First-principles data

WC run on InAlS3 [R32] finished: hole mass (harmonic mean over directions) = 0.655 m_e
PW91 run on MgO [Fm-3m], (001) surface, 17.0 Å film (remark: doubtful: it includes the strain energy of another functional's geometry) finished: surface energy = 0.9 J/m2; vs experiment: surface energy = 1.2 J/m² ((001) face, extrapolated to 0 K, cleavage or contact angle)
PBE run on trigonal lanthanum yttrium oxide (LaYO3) [P3m1], (11-20) surface, film thickness 7.6 Å finished: electron affinity = 1.2 eV
PBEsol run on tetragonal PbPd2Y2 [P4/mbm] finished: volume = 22 Å³/atom; vs experiment: volume = 21.95 Å³/atom (diffraction)
r2SCAN run on Pb4SnSe2Te3 [Cm], neutral Pb vacancy (site 2 of 4), 30-atom cell finished: mean outward shift of the defect site's first shell of neighbours = 0.125 Å, largest shift of a host atom = 0.211 Å
MACE-MPA-0 (machine-learned potential) run on hexagonal Pd6AlBBi [P-6], neutral missing Pd atom (8-fold site), 27-atom supercell, elemental reference states finished: defect formation energy = 0.9 eV
PBE run on Sn4S5Te3 [R3m] finished: volume = 28 Å³/atom
r2SCAN run on cubic Ru3Ta [Pm-3m], neutral missing Ru atom, 32-atom host supercell finished: density of states within about 0.4 eV of the Fermi level = 1.035 states/eV per atom